| Compound | Symmetry | System | Theory | Remark | Result | expt. |
|---|---|---|---|---|---|---|
| VNa₃Br₆ | C2 | (100) facet, 13.4 Å thick | r²SCAN+D3(BJ) | - | largest on-site spin moment 1.931 μB | - |
| β-copper divanadate | - | - | r²SCAN+rVV10 | not the ground state | largest on-site spin moment 0.688 μB | Cu2V2O7 (Fdd2): ordered moment 0.93 μB (for Cu, neutron diffraction) |
| FeLa₂LiO₆ | R3̄ | - | PBEsol+U | not the ground state | largest on-site spin moment 2.653 μB | - |
| MnHgF₆ | R3̄ | neutral Mn-site vacancy (VMn), 32-atom simulation cell | r²SCAN | - | largest on-site spin moment 2.517 μB | - |
| PtCoF₆ | R3̄ | - | SCAN+rVV10 | - | largest on-site spin moment 2.740 μB | - |
| K₂HTiF₇ | P2₁/m | S on the F site (SF) (site 2 of 5), on 1 of 28 sublattice sites | GGA-PBEsol | doubtful: the result may have an error that comes from the set-up or the analysis | largest on-site spin moment 0.409 μB | - |
| In6TiGa11Sb18 | P1 | - | GGA-PBEsol | doubtful: the moment doesn't fit the electron count, so bands are partly filled on this k-mesh | largest on-site spin moment 0.642 μB | - |
| VSe5 | Cmcm | sheet, 1 layer | r²SCAN+SOC | - | largest on-site spin moment 1.284 μB; largest orbital moment magnitude on any atom 0.006 μB | - |
| GaNiTlF₆ | P312 | (112̄0) facet, 7.8 Å thick | HSE | - | largest on-site spin moment 1.800 μB | - |
| MnCa₅P₄ | Cm | (010) facet, 6.1 Å thick | HSE | not the ground state | largest on-site spin moment 4.223 μB | - |
| CoCu₂Ca₂O₂S₂ | I4/mmm | - | DFT-LDA | doubtful | largest on-site spin moment 1.459 μB | - |
| RuLaBa₂O₆ | R3̄ | - | TM | not the ground state | largest on-site spin moment 1.998 μB | RuLaBa2O6 (P-1): ordered moment 1.96 μB (powder, for Ru, neutron diffraction) |
| ZrFeBr₆ | C2/m | - | r²SCAN+rVV10 | - | largest on-site spin moment 3.580 μB | - |
| NpNaCO₅ | Pmn2₁ | - | r²SCAN | - | largest on-site spin moment 2.160 μB | - |
| BiCoRbCl₆ | P312 | (112̄0) facet, 10.0 Å thick | r²SCAN | - | largest on-site spin moment 2.632 μB | - |
| Cs₃Ho₂YSe₆ | C2/m | - | PBEsol+SOC | not the ground state | largest on-site spin moment 3.604 μB; largest orbital moment magnitude on any atom 3.356 μB | - |
| TlNaFr₂F₆ | Fm3̄m | neutral Tl-site vacancy (VTl), 40-atom simulation cell | r²SCAN | doubtful: the cell's symmetry or starting geometry may have kept it from a lower structure | largest on-site spin moment 0.354 μB | - |
| RhSmO₃ | Pnma | - | r²SCAN-L | - | largest on-site spin moment 4.917 μB | - |
| PdPt₂Fe₈Mn | Pm | neutral Mn antisite on the Fe site (MnFe) (site 2 of 5), 24-atom simulation cell | r²SCAN | not the ground state | largest on-site spin moment 3.561 μB | - |
| IrMn₃ | Pm3̄m | (111) facet, 8.2 Å thick | DFT-LDA | doubtful | largest on-site spin moment 0.000 μB | - |
| TaScSr₂O₆ | C2/m | Re on the Ta site (ReTa), on 1 of 4 sublattice sites | HSE | doubtful: two programs disagree under PBEsol | largest on-site spin moment 1.075 μB | - |
| ordered Ga₀.₃₇₅Al₀.₆₂₅P₀.₅As₀.₅ | R3m | neutral P-site vacancy (VP) (site 3 of 4), 48-atom simulation cell | mTASK | - | largest on-site spin moment 0.175 μB | - |
| SrV3O8 | C2/m | (100) surface, 8.6 Å film | GGA-PBEsol | - | largest on-site spin moment 0.528 μB | - |
| TiMnO4 | I-4m2 | (100) surface, 3.7 Å film | vdW-DF-C09 | - | largest on-site spin moment 2.551 μB | - |
| VTiIn₄F₂Cl₈ | I4/mmm | - | GGA-PBEsol | - | largest on-site spin moment 2.144 μB; mixing energy relative to In₂TiFCl₄ and In₂VFCl₄ in the P4/mmm structure -12.85 meV per atom | - |
| neptunium(III) bromide | P6₃/m | (0001) facet, 6.5 Å thick | HSE | - | largest on-site spin moment 3.855 μB | - |
| Li2FeBr4 | Cmmm | - | r²SCAN | - | largest on-site spin moment 3.615 μB | - |
| CoCdC₂O₆ | R3̄ | - | DFT-LDA | - | largest on-site spin moment 2.516 μB | - |
| NaMnCl3 | R-3 | - | HLE17 | - | largest on-site spin moment 4.631 μB | - |
| Ga₂Fe₂S₅ | P6₃/mmc | atomically thin sheet, 2 monolayers | HSE | not the ground state | largest on-site spin moment 3.643 μB | - |
| FeRuBa₂O₆ | Fm3̄m | Mn on the Fe site (MnFe), on 1 of 4 sublattice sites | GGA-PBEsol | not the ground state | largest on-site spin moment 3.434 μB | - |
| TaFeSr₂O₆ | - | slab model of the (010) surface, roughly 11 angstroms thick | HISS | not the ground state | largest on-site spin moment 4.178 μB | - |